Calculated properties

Crystal & Space group & System & Method & Crystallographic density Dx [g/cc] & ⟨dNN⟩ [Å] & Unit cell dimension a [Å] & Unit-cell parameter c [Å] & Mean separation ⟨d⟩ between magnesium and its 12 closest neighbors [Å] & Mean separation ⟨d⟩ between aluminum and its 12 closest neighbors [Å] & experimental value \\
\hline
AlMgB4 & P6/mmm & (1+1) SL & DFT (PBEsol) & 2.947 & 1.974 & 3.029 & 6.700 & 2.498 & 2.349 & AlMgB4 (P6/mmm): a = 3.044, c = 6.712 Å (16 K, synchrotron X-ray powder diffraction) \\